{"compound": "BaLuO6Br", "space_group": "P312", "system": "at 9 GPa", "method": "DFT (LDA)", "calculated band gap [eV]": 1.04}
{"compound": "CdZn3Se2Te2", "space_group": "Cm", "system": "+3.6% biaxial strain in the (001) plane", "method": "hybrid DFT (HSE06)", "calculated band gap [eV]": 1.29}
{"compound": "Al6N5P", "space_group": "P31m", "system": "-2.4% biaxial strain in the (0001) plane", "method": "DFT (PBEsol)", "calculated band gap [eV]": 3.19}
{"compound": "ordered Ba0.25Sr0.75C2", "space_group": "C2", "method": "hybrid DFT (HSE06)", "calculated band gap [eV]": 3.63}
{"compound": "InGa2Al3As6", "space_group": "P3m1", "method": "optB88-vdW", "remark": "doubtful: the gap is so narrow that the bands may be crossed or inverted", "calculated band gap [eV]": 0.11}
{"compound": "CsGaTe2", "space_group": "P42/m", "method": "DFT (LDA)", "calculated band gap [eV]": 1.18}
{"compound": "CsZn2BO3Cl2", "space_group": "R32", "method": "LDA+U", "calculated band gap [eV]": 4.01}
{"compound": "4H-silicon carbide", "system": "at 7.5 GPa", "method": "DFT (r2SCAN)", "calculated band gap [eV]": 2.62, "measured": "SiC (4H, P63mc) at ambient pressure: band gap = 3.23 eV (300 K)"}
{"compound": "RaAl2Br6", "space_group": "R3", "method": "B1WC", "calculated band gap [eV]": 4.39}
{"compound": "SnCl4 (tin(IV) chloride)", "space_group": "I-42m", "method": "HSE06+D3", "calculated band gap [eV]": 5.06}
{"compound": "3R-silver gallium oxide", "method": "hybrid DFT (HSE06)", "calculated band gap [eV]": 2.03, "measured": "band gap = 2.5 eV (3-layer polytype, powder, diffuse reflectance)"}
{"compound": "Zn2MgO3", "space_group": "P-3m1", "method": "hybrid DFT (HSE06)", "calculated band gap [eV]": 3.66, "measured": "Zn2MgO3 (alloy, P63mc): band gap = 3.99 eV (film, optical transmission)"}
{"compound": "H3BOF4", "space_group": "P-1", "method": "DFT (LDA)", "calculated band gap [eV]": 7.68}
{"compound": "ordered In0.75Al0.25As0.5Sb0.5", "space_group": "Fmm2", "method": "hybrid DFT (HSE06)", "calculated band gap [eV]": 0.50}
{"compound": "AuIn3Sb2Te2", "space_group": "P-4m2", "method": "r2SCAN+SOC", "calculated band gap [eV]": 0.00}
{"compound": "ZrTaTiSi6", "space_group": "P2", "method": "hybrid DFT (HSE06)", "calculated band gap [eV]": 0.00}